PBE gives ScRe5Sn2C2 in I4/mmm, #139 an enthalpy of formation of 0.28 eV/atom. SevenNet-l3i5 (machine-learned potential) gives ZrTa3Si8 in Cm, #8 a lowest optical-branch frequency at the BZ center (negative for an imaginary mode) of 52.52 cm⁻¹. PBE gives Sn4S7Se in R3m, #160 (uniaxially strained by +1.5% along [1-100], zero transverse strain) an electron effective mass of 0.42 m₀. r²SCAN gives In2Al4As4BiP in P3m1 (at 4.5 GPa) (remark: doubtful: the k-mesh, or the interpolation on it, may be too coarse) a c-axis lattice parameter of 20.26 angstrom. revTPSS predicts that Li2HfWO6 in R3, #146 (remark: doubtful: it includes the strain energy of another functional's geometry) has an enthalpy of formation of -2.55 eV/atom. PBEsol gives BN (boron nitride) in F-43m, #216 an energy difference ΔE with respect to the wurtzite phase of -17.02 meV/atom. LDA gives chalcopyrite CuGaSe2 in I-42d (-1.5% biaxial strain in the (001) plane) a unit-cell edge length a of 5.441 angstrom, a c-axis lattice parameter of 11.20 angstrom, a ρ of 5.834 g/cm3, a mean distance to the closest neighbouring atom of 2.363 angstrom, a shortest bond length from Se to its first coordination sphere of 2.346 angstrom and a longest Se bond length in the first coordination shell of 2.413 angstrom. Experiment gives unstrained CuGaSe2 (chalcopyrite, I-42d) a = 5.614, c = 11.022 Å (X-ray diffraction) and a density of 5.56 g/cm³. PBEsol predicts that hexagonal WC in P-6m2 (-1.5% biaxial strain in the (0001) plane) has a cell volume per atom of 10.1 Å^3/atom. Experiment gives unstrained WC (P-6m2) a volume of 10.32 Å³/atom (diffraction).